Calculated properties

When N2SrZn2 (P-3m1, trigonal) is calculated with HSE06 hybrid DFT, the lattice thermal conductivity along a at 300 K by the Boltzmann equation in HSE06 is 9.24 W/(m K), the lattice thermal conductivity along b at 300 K by the Boltzmann equation in HSE06 is 9.24 W/(m K), the lattice thermal conductivity along c at 300 K by the Boltzmann equation in HSE06 is 9.20 W/(m K), the free path beyond which half of the heat is carried at 300 K by the Boltzmann equation in HSE06 is 34.0 nm, the mean lattice thermal conductivity with one isotope of each element at 300 K by the Boltzmann equation in HSE06 is 9.45 W/(m K) and the share of the heat-carrying phonons' scattering that is by four-phonon collisions at 300 K by the Boltzmann equation in HSE06 is 6.4 %.

As measured, CSi (4H, P63mc) has a thermal conductivity of 345 W/(m K) (single crystal, along c, 300 K, semi-insulating). As measured, CSi (6H, P63mc) has a thermal conductivity of 4.9 W/(cm K) (in the basal plane, 298 K). When 8H-CSi is calculated with HSE06 hybrid DFT, the lattice thermal conductivity along a at 300 K by the Boltzmann equation in HSE06 is 432.98 W/(m K), the lattice thermal conductivity along b at 300 K by the Boltzmann equation in HSE06 is 432.98 W/(m K), the lattice thermal conductivity along c at 300 K by the Boltzmann equation in HSE06 is 286.96 W/(m K), the free path beyond which half of the heat is carried at 300 K by the Boltzmann equation in HSE06 is 638.9 nm, the mean lattice thermal conductivity with one isotope of each element at 300 K by the Boltzmann equation in HSE06 is 437.68 W/(m K) and the share of the heat-carrying phonons' scattering that is by four-phonon collisions at 300 K by the Boltzmann equation in HSE06 is 1.1 %.

When wurtsalt N2ZnZr (P3m1, trigonal) is calculated with HSE06 hybrid DFT, the lattice thermal conductivity along a at 300 K by the Boltzmann equation in HSE06 is 9.42 W/(m K), the lattice thermal conductivity along b at 300 K by the Boltzmann equation in HSE06 is 9.42 W/(m K), the lattice thermal conductivity along c at 300 K by the Boltzmann equation in HSE06 is 8.90 W/(m K), the free path beyond which half of the heat is carried at 300 K by the Boltzmann equation in HSE06 is 23.0 nm, the mean lattice thermal conductivity with one isotope of each element at 300 K by the Boltzmann equation in HSE06 is 9.47 W/(m K) and the share of the heat-carrying phonons' scattering that is by four-phonon collisions at 300 K by the Boltzmann equation in HSE06 is 8.7 %.

When GeNi2O4 (Pnma, orthorhombic) is calculated with HSE06 hybrid DFT (remark: without scattering by spins), the lattice thermal conductivity along a at 300 K by the Boltzmann equation in HSE06 is 7.09 W/(m K), the lattice thermal conductivity along b at 300 K by the Boltzmann equation in HSE06 is 10.04 W/(m K), the lattice thermal conductivity along c at 300 K by the Boltzmann equation in HSE06 is 12.37 W/(m K), the mean lattice thermal conductivity with one isotope of each element at 300 K by the Boltzmann equation in HSE06 is 10.06 W/(m K) and the lattice thermal conductivity in its best direction at 300 K by the Boltzmann equation in HSE06 is 12.37 W/(m K).

When AgAlHg2S4 (I-42m, tetragonal) is calculated with HSE06 hybrid DFT, the lattice thermal conductivity along a at 300 K by the Boltzmann equation in HSE06 is 0.88 W/(m K), the lattice thermal conductivity along b at 300 K by the Boltzmann equation in HSE06 is 0.88 W/(m K), the lattice thermal conductivity along c at 300 K by the Boltzmann equation in HSE06 is 0.71 W/(m K), the free path beyond which half of the heat is carried at 300 K by the Boltzmann equation in HSE06 is 46.3 nm, the mean lattice thermal conductivity with one isotope of each element at 300 K by the Boltzmann equation in HSE06 is 0.82 W/(m K) and the share of the heat-carrying phonons' scattering that is by four-phonon collisions at 300 K by the Boltzmann equation in HSE06 is 34.0 %.

We ran HSE06 hybrid DFT on CuZn2GaTe4 (I-42m) and found that its lattice thermal conductivity along a at 300 K by the Boltzmann equation in HSE06 is 10.40 W/(m K), its lattice thermal conductivity along b at 300 K by the Boltzmann equation in HSE06 is 10.40 W/(m K), its lattice thermal conductivity along c at 300 K by the Boltzmann equation in HSE06 is 10.90 W/(m K), its free path beyond which half of the heat is carried at 300 K by the Boltzmann equation in HSE06 is 177.9 nm, its mean lattice thermal conductivity with one isotope of each element at 300 K by the Boltzmann equation in HSE06 is 10.79 W/(m K) and its share of the heat-carrying phonons' scattering that is by four-phonon collisions at 300 K by the Boltzmann equation in HSE06 is 16.0 %.

We ran HSE06 hybrid DFT on stannite CuZn2InS4 (I-42m) and found that its lattice thermal conductivity along a at 300 K by the Boltzmann equation in HSE06 is 13.41 W/(m K), its lattice thermal conductivity along b at 300 K by the Boltzmann equation in HSE06 is 13.41 W/(m K), its lattice thermal conductivity along c at 300 K by the Boltzmann equation in HSE06 is 13.53 W/(m K), its free path beyond which half of the heat is carried at 300 K by the Boltzmann equation in HSE06 is 265.6 nm, its mean lattice thermal conductivity with one isotope of each element at 300 K by the Boltzmann equation in HSE06 is 13.61 W/(m K) and its share of the heat-carrying phonons' scattering that is by four-phonon collisions in HSE06 at 300 K is 16.7 %.

We ran HSE06 hybrid DFT on CuCd2GaTe4 (I-42m) and found that its lattice thermal conductivity along a at 300 K by the Boltzmann equation in HSE06 is 4.19 W/(m K), its lattice thermal conductivity along b at 300 K by the Boltzmann equation in HSE06 is 4.19 W/(m K), its lattice thermal conductivity along c at 300 K by the Boltzmann equation in HSE06 is 4.27 W/(m K), its free path beyond which half of the heat is carried at 300 K by the Boltzmann equation in HSE06 is 106.5 nm, its mean lattice thermal conductivity with one isotope of each element at 300 K by the Boltzmann equation in HSE06 is 4.27 W/(m K) and its share of the heat-carrying phonons' scattering that is by four-phonon collisions at 300 K by the Boltzmann equation in HSE06 is 16.3 %.

When AlCa2FeO3P (P4/nmm, tetragonal) is calculated with HSE06 hybrid DFT (remark: without scattering by spins), the lattice thermal conductivity along a at 300 K by the Boltzmann equation in HSE06 is 8.24 W/(m K), the lattice thermal conductivity along b at 300 K by the Boltzmann equation in HSE06 is 8.24 W/(m K), the lattice thermal conductivity along c at 300 K by the Boltzmann equation in HSE06 is 4.00 W/(m K), the mean lattice thermal conductivity with one isotope of each element at 300 K by the Boltzmann equation in HSE06 is 6.86 W/(m K) and the lattice thermal conductivity in its best direction at 300 K by the Boltzmann equation in HSE06 is 8.24 W/(m K).

When Ca4Nb2O9 (P-3c1, trigonal) is calculated with HSE06 hybrid DFT, the lattice thermal conductivity along a at 300 K by the Boltzmann equation in HSE06 is 3.94 W/(m K), the lattice thermal conductivity along b at 300 K by the Boltzmann equation in HSE06 is 3.94 W/(m K), the lattice thermal conductivity along c at 300 K by the Boltzmann equation in HSE06 is 4.58 W/(m K), the free path beyond which half of the heat is carried at 300 K by the Boltzmann equation in HSE06 is 25.8 nm, the mean lattice thermal conductivity with one isotope of each element at 300 K by the Boltzmann equation in HSE06 is 4.18 W/(m K) and the share of the heat-carrying phonons' scattering that is by four-phonon collisions at 300 K by the Boltzmann equation in HSE06 is 4.7 %.

When Mg5S4Se (I4/mmm, tetragonal) is calculated with HSE06 hybrid DFT, the lattice thermal conductivity along a at 300 K by the Boltzmann equation in HSE06 is 7.81 W/(m K), the lattice thermal conductivity along b at 300 K by the Boltzmann equation in HSE06 is 7.81 W/(m K), the lattice thermal conductivity along c at 300 K by the Boltzmann equation in HSE06 is 5.33 W/(m K), the free path beyond which half of the heat is carried at 300 K by the Boltzmann equation in HSE06 is 33.3 nm, the mean lattice thermal conductivity with one isotope of each element at 300 K by the Boltzmann equation in HSE06 is 7.12 W/(m K) and the share of the heat-carrying phonons' scattering that is by four-phonon collisions at 300 K by the Boltzmann equation in HSE06 is 13.8 %.

Experiment gives MgCO3 (R-3c) a thermal conductivity of 5.83 W/(m K) (magnesite). We ran HSE06 hybrid DFT on magnesite (MgCO3) (R-3c) and found that its lattice thermal conductivity along a at 300 K by the Boltzmann equation in HSE06 is 15.32 W/(m K), its lattice thermal conductivity along b at 300 K by the Boltzmann equation in HSE06 is 15.32 W/(m K), its lattice thermal conductivity along c at 300 K by the Boltzmann equation in HSE06 is 14.97 W/(m K), its free path beyond which half of the heat is carried at 300 K by the Boltzmann equation in HSE06 is 18.5 nm, its mean lattice thermal conductivity with one isotope of each element at 300 K by the Boltzmann equation in HSE06 is 15.58 W/(m K) and its share of the heat-carrying phonons' scattering that is by four-phonon collisions at 300 K by the Boltzmann equation in HSE06 is 13.9 %.

In experiments on MgO (Fm-3m), the thermal conductivity is 37.7 W/(m K) (cubic, 311 K) and the thermal conductivity is 60 W/(m K) (295 K). We ran HSE06 hybrid DFT on rock-salt MgO and found that its lattice thermal conductivity along a at 300 K by the Boltzmann equation in HSE06 is 54.28 W/(m K), its lattice thermal conductivity along b at 300 K by the Boltzmann equation in HSE06 is 54.28 W/(m K), its lattice thermal conductivity along c at 300 K by the Boltzmann equation in HSE06 is 54.28 W/(m K), its free path beyond which half of the heat is carried at 300 K by the Boltzmann equation in HSE06 is 43.2 nm, its mean lattice thermal conductivity with one isotope of each element at 300 K by the Boltzmann equation in HSE06 is 60.97 W/(m K) and its share of the heat-carrying phonons' scattering that is by four-phonon collisions at 300 K by the Boltzmann equation in HSE06 is 10.5 %.

Experimentally, GeInTe3 (R-3) has a thermal conductivity of 1.083 W/(m K) (polycrystal, 300 K, less the electrons' part, total conductivity less the Wiedemann-Franz electronic part) and a thermal conductivity of 0.78 W/(m K) (polycrystal, 295 K, laser flash with Dulong-Petit heat capacity). When GeInTe3 (P-31m, trigonal) is calculated with HSE06+D3, the lattice thermal conductivity along a at 300 K by the Boltzmann equation in HSE06 is 2.00 W/(m K), the lattice thermal conductivity along b at 300 K by the Boltzmann equation in HSE06 is 2.00 W/(m K), the lattice thermal conductivity along c at 300 K by the Boltzmann equation in HSE06 is 0.92 W/(m K), the share of the heat-carrying phonons' scattering that is by four-phonon collisions at 300 K by the Boltzmann equation in HSE06 is 7.3 %, the lattice thermal conductivity in its best direction at 300 K by the Boltzmann equation in HSE06 is 2.00 W/(m K) and the free path beyond which half of the heat is carried at 300 K by the Boltzmann equation in HSE06 is 32.5 nm.

When YSc2N3 (P-3m1) is calculated with HSE06 hybrid DFT, the lattice thermal conductivity along a at 300 K by the Boltzmann equation in HSE06 is 16.77 W/(m K), the lattice thermal conductivity along b at 300 K by the Boltzmann equation in HSE06 is 16.77 W/(m K), the lattice thermal conductivity along c at 300 K by the Boltzmann equation in HSE06 is 15.06 W/(m K), the free path beyond which half of the heat is carried at 300 K by the Boltzmann equation in HSE06 is 36.8 nm, the mean lattice thermal conductivity with one isotope of each element at 300 K by the Boltzmann equation in HSE06 is 16.20 W/(m K) and the share of the heat-carrying phonons' scattering that is by four-phonon collisions at 300 K by the Boltzmann equation in HSE06 is 5.8 %.

When double perovskite Ba2NiO6W is calculated with HSE06 hybrid DFT (remark: without scattering by spins), the lattice thermal conductivity along a at 300 K by the Boltzmann equation in HSE06 is 5.59 W/(m K), the lattice thermal conductivity along b at 300 K by the Boltzmann equation in HSE06 is 5.59 W/(m K), the lattice thermal conductivity along c at 300 K by the Boltzmann equation in HSE06 is 5.59 W/(m K), the mean lattice thermal conductivity with one isotope of each element at 300 K by the Boltzmann equation in HSE06 is 5.64 W/(m K) and the lattice thermal conductivity in its best direction at 300 K by the Boltzmann equation in HSE06 is 5.59 W/(m K).

When Na4O3Sn (Cc, monoclinic) is calculated with HSE06 hybrid DFT, the lattice thermal conductivity along a at 300 K by the Boltzmann equation in HSE06 is 1.58 W/(m K), the lattice thermal conductivity along b at 300 K by the Boltzmann equation in HSE06 is 1.12 W/(m K), the lattice thermal conductivity along c at 300 K by the Boltzmann equation in HSE06 is 1.46 W/(m K), the free path beyond which half of the heat is carried at 300 K by the Boltzmann equation in HSE06 is 12.7 nm, the mean lattice thermal conductivity with one isotope of each element at 300 K by the Boltzmann equation in HSE06 is 1.43 W/(m K) and the share of the heat-carrying phonons' scattering that is by four-phonon collisions at 300 K by the Boltzmann equation in HSE06 is 14.0 %.

When Mg2Sb2Sr (P-3m1, trigonal) is calculated with HSE06 hybrid DFT, the lattice thermal conductivity along a at 300 K by the Boltzmann equation in HSE06 is 7.08 W/(m K), the lattice thermal conductivity along b at 300 K by the Boltzmann equation in HSE06 is 7.08 W/(m K), the lattice thermal conductivity along c at 300 K by the Boltzmann equation in HSE06 is 6.46 W/(m K), the free path beyond which half of the heat is carried at 300 K by the Boltzmann equation in HSE06 is 40.0 nm, the mean lattice thermal conductivity with one isotope of each element at 300 K by the Boltzmann equation in HSE06 is 6.99 W/(m K) and the share of the heat-carrying phonons' scattering that is by four-phonon collisions at 300 K by the Boltzmann equation in HSE06 is 12.0 %.

When Ba2ZnAs2 (Ibam) is calculated with HSE06 hybrid DFT, the lattice thermal conductivity along a at 300 K by the Boltzmann equation in HSE06 is 1.26 W/(m K), the lattice thermal conductivity along b at 300 K by the Boltzmann equation in HSE06 is 1.05 W/(m K), the lattice thermal conductivity along c at 300 K by the Boltzmann equation in HSE06 is 1.61 W/(m K), the free path beyond which half of the heat is carried at 300 K by the Boltzmann equation in HSE06 is 19.9 nm, the mean lattice thermal conductivity with one isotope of each element at 300 K by the Boltzmann equation in HSE06 is 1.31 W/(m K) and the share of the heat-carrying phonons' scattering that is by four-phonon collisions at 300 K by the Boltzmann equation in HSE06 is 6.3 %.

As measured, Cr2FeS4 (Fd-3m) has a thermal conductivity of 2.8 W/(m K) (polycrystal, 295 K, comparison method at room temperature). As measured, Cr2FeS4 (spinel, Fd-3m) has a thermal conductivity of 2.8 W/(m K) (polycrystal, 298 K, hot-pressed, over 90% dense, comparison method). We ran HSE06 hybrid DFT on Cr2FeS4 (C2/m, monoclinic) (remark: without scattering by spins) and found that its lattice thermal conductivity along a at 300 K by the Boltzmann equation in HSE06 is 4.15 W/(m K), its lattice thermal conductivity along b at 300 K by the Boltzmann equation in HSE06 is 9.27 W/(m K), its lattice thermal conductivity along c at 300 K by the Boltzmann equation in HSE06 is 6.30 W/(m K), its mean lattice thermal conductivity with one isotope of each element at 300 K by the Boltzmann equation in HSE06 is 6.53 W/(m K) and its lattice thermal conductivity in its best direction at 300 K by the Boltzmann equation in HSE06 is 9.27 W/(m K).

When Sr3(BO3)P (P63/mmc) is calculated with HSE06 hybrid DFT, the lattice thermal conductivity along a at 300 K by the Boltzmann equation in HSE06 is 2.70 W/(m K), the lattice thermal conductivity along b at 300 K by the Boltzmann equation in HSE06 is 2.70 W/(m K), the lattice thermal conductivity along c at 300 K by the Boltzmann equation in HSE06 is 2.65 W/(m K), the free path beyond which half of the heat is carried at 300 K by the Boltzmann equation in HSE06 is 35.2 nm, the mean lattice thermal conductivity with one isotope of each element at 300 K by the Boltzmann equation in HSE06 is 2.73 W/(m K) and the share of the heat-carrying phonons' scattering that is by four-phonon collisions at 300 K by the Boltzmann equation in HSE06 is 7.7 %.

We ran HSE06 hybrid DFT on O4PtTe (P4_2/m, tetragonal) and found that its lattice thermal conductivity along a at 300 K by the Boltzmann equation in HSE06 is 5.22 W/(m K), its lattice thermal conductivity along b at 300 K by the Boltzmann equation in HSE06 is 5.22 W/(m K), its lattice thermal conductivity along c at 300 K by the Boltzmann equation in HSE06 is 6.80 W/(m K), its free path beyond which half of the heat is carried at 300 K by the Boltzmann equation in HSE06 is 31.2 nm, its mean lattice thermal conductivity with one isotope of each element at 300 K by the Boltzmann equation in HSE06 is 5.78 W/(m K) and its share of the heat-carrying phonons' scattering that is by four-phonon collisions at 300 K by the Boltzmann equation in HSE06 is 22.9 %.

We ran HSE06 hybrid DFT on monoclinic AlGaO3 (C2/m, monoclinic) and found that its lattice thermal conductivity along a at 300 K by the Boltzmann equation in HSE06 is 18.99 W/(m K), its lattice thermal conductivity along b at 300 K by the Boltzmann equation in HSE06 is 35.28 W/(m K), its lattice thermal conductivity along c at 300 K by the Boltzmann equation in HSE06 is 22.45 W/(m K), its free path beyond which half of the heat is carried at 300 K by the Boltzmann equation in HSE06 is 70.3 nm, its mean lattice thermal conductivity with one isotope of each element at 300 K by the Boltzmann equation in HSE06 is 26.01 W/(m K) and its share of the heat-carrying phonons' scattering that is by four-phonon collisions at 300 K by the Boltzmann equation in HSE06 is 3.0 %.

We ran HSE06 hybrid DFT on HgK2Se2 (I4/mmm, tetragonal) and found that its lattice thermal conductivity along a at 300 K by the Boltzmann equation in HSE06 is 1.30 W/(m K), its lattice thermal conductivity along b at 300 K by the Boltzmann equation in HSE06 is 1.30 W/(m K), its lattice thermal conductivity along c at 300 K by the Boltzmann equation in HSE06 is 1.10 W/(m K), its free path beyond which half of the heat is carried at 300 K by the Boltzmann equation in HSE06 is 13.6 nm, its mean lattice thermal conductivity with one isotope of each element at 300 K by the Boltzmann equation in HSE06 is 1.24 W/(m K) and its share of the heat-carrying phonons' scattering that is by four-phonon collisions at 300 K by the Boltzmann equation in HSE06 is 29.2 %.

When AgGa5Se8 (P-42m) is calculated with HSE06 hybrid DFT, the lattice thermal conductivity along a at 300 K by the Boltzmann equation in HSE06 is 4.10 W/(m K), the lattice thermal conductivity along b at 300 K by the Boltzmann equation in HSE06 is 4.10 W/(m K), the lattice thermal conductivity along c at 300 K by the Boltzmann equation in HSE06 is 1.28 W/(m K), the free path beyond which half of the heat is carried at 300 K by the Boltzmann equation in HSE06 is 63.2 nm, the mean lattice thermal conductivity with one isotope of each element at 300 K by the Boltzmann equation in HSE06 is 3.21 W/(m K) and the share of the heat-carrying phonons' scattering that is by four-phonon collisions at 300 K by the Boltzmann equation in HSE06 is 15.4 %.

Experimentally, CrSi2 (P6222) has a thermal conductivity of 10.5 W/(m K) (single crystal, in the basal plane, 300 K, less the electrons' part) and a thermal conductivity of 14.5 W/(m K) (single crystal, along c, 300 K, less the electrons' part). When hexagonal CrSi2 is calculated with HSE06 hybrid DFT, the lattice thermal conductivity along a at 300 K by the Boltzmann equation in HSE06 is 24.81 W/(m K), the lattice thermal conductivity along b at 300 K by the Boltzmann equation in HSE06 is 24.81 W/(m K), the lattice thermal conductivity along c at 300 K by the Boltzmann equation in HSE06 is 34.68 W/(m K), the free path beyond which half of the heat is carried at 300 K by the Boltzmann equation in HSE06 is 42.3 nm, the mean lattice thermal conductivity with one isotope of each element at 300 K by the Boltzmann equation in HSE06 is 30.05 W/(m K) and the share of the heat-carrying phonons' scattering that is by four-phonon collisions in HSE06 at 300 K is 4.34 %.

We ran HSE06 hybrid DFT on CoCrO4 (Cmcm, orthorhombic) (remark: without scattering by spins) and found that its lattice thermal conductivity along a at 300 K by the Boltzmann equation in HSE06 is 8.10 W/(m K), its lattice thermal conductivity along b at 300 K by the Boltzmann equation in HSE06 is 5.76 W/(m K), its lattice thermal conductivity along c at 300 K by the Boltzmann equation in HSE06 is 5.12 W/(m K), its mean lattice thermal conductivity with one isotope of each element at 300 K by the Boltzmann equation in HSE06 is 6.34 W/(m K) and its lattice thermal conductivity in its best direction at 300 K by the Boltzmann equation in HSE06 is 8.10 W/(m K).

When BeCd3S4 (I-42m, tetragonal) is calculated with HSE06 hybrid DFT, the lattice thermal conductivity along a at 300 K by the Boltzmann equation in HSE06 is 7.66 W/(m K), the lattice thermal conductivity along b at 300 K by the Boltzmann equation in HSE06 is 7.66 W/(m K), the lattice thermal conductivity along c at 300 K by the Boltzmann equation in HSE06 is 6.99 W/(m K), the free path beyond which half of the heat is carried at 300 K by the Boltzmann equation in HSE06 is 171.0 nm, the mean lattice thermal conductivity with one isotope of each element at 300 K by the Boltzmann equation in HSE06 is 7.68 W/(m K) and the share of the heat-carrying phonons' scattering that is by four-phonon collisions at 300 K by the Boltzmann equation in HSE06 is 12.2 %.

We ran HSE06 hybrid DFT on GeLu2O5 (C2/c, monoclinic) and found that its lattice thermal conductivity along a at 300 K by the Boltzmann equation in HSE06 is 3.70 W/(m K), its lattice thermal conductivity along b at 300 K by the Boltzmann equation in HSE06 is 3.08 W/(m K), its lattice thermal conductivity along c at 300 K by the Boltzmann equation in HSE06 is 2.98 W/(m K), its free path beyond which half of the heat is carried at 300 K by the Boltzmann equation in HSE06 is 46.3 nm, its mean lattice thermal conductivity with one isotope of each element at 300 K by the Boltzmann equation in HSE06 is 3.15 W/(m K) and its share of the heat-carrying phonons' scattering that is by four-phonon collisions at 300 K by the Boltzmann equation in HSE06 is 5.7 %.

When Ni2O4Si (Fd-3m, cubic) is calculated with HSE06 hybrid DFT (remark: without scattering by spins), the lattice thermal conductivity along a at 300 K by the Boltzmann equation in HSE06 is 26.12 W/(m K), the lattice thermal conductivity along b at 300 K by the Boltzmann equation in HSE06 is 26.12 W/(m K), the lattice thermal conductivity along c at 300 K by the Boltzmann equation in HSE06 is 26.12 W/(m K), the mean lattice thermal conductivity with one isotope of each element at 300 K by the Boltzmann equation in HSE06 is 26.76 W/(m K) and the lattice thermal conductivity in HSE06 at 300 K in the best direction is 26.12 W/(m K).

We ran HSE06 hybrid DFT on Zn2GeSiN4 (Pmn21) and found that its lattice thermal conductivity along a at 300 K by the Boltzmann equation in HSE06 is 61.07 W/(m K), its lattice thermal conductivity along b at 300 K by the Boltzmann equation in HSE06 is 50.62 W/(m K), its lattice thermal conductivity along c at 300 K by the Boltzmann equation in HSE06 is 63.60 W/(m K), its free path beyond which half of the heat is carried at 300 K by the Boltzmann equation in HSE06 is 525.5 nm, its mean lattice thermal conductivity with one isotope of each element at 300 K by the Boltzmann equation in HSE06 is 63.38 W/(m K) and its share of the heat-carrying phonons' scattering that is by four-phonon collisions at 300 K by the Boltzmann equation in HSE06 is 3.2 %.

When DyO6SbSn (P312, trigonal) is calculated with HSE06 hybrid DFT, the lattice thermal conductivity along a at 300 K by the Boltzmann equation in HSE06 is 13.41 W/(m K), the lattice thermal conductivity along b at 300 K by the Boltzmann equation in HSE06 is 13.41 W/(m K), the lattice thermal conductivity along c at 300 K by the Boltzmann equation in HSE06 is 10.05 W/(m K), the free path beyond which half of the heat is carried at 300 K by the Boltzmann equation in HSE06 is 66.4 nm, the mean lattice thermal conductivity with one isotope of each element at 300 K by the Boltzmann equation in HSE06 is 12.44 W/(m K) and the share of the heat-carrying phonons' scattering that is by four-phonon collisions at 300 K by the Boltzmann equation in HSE06 is 3.8 %.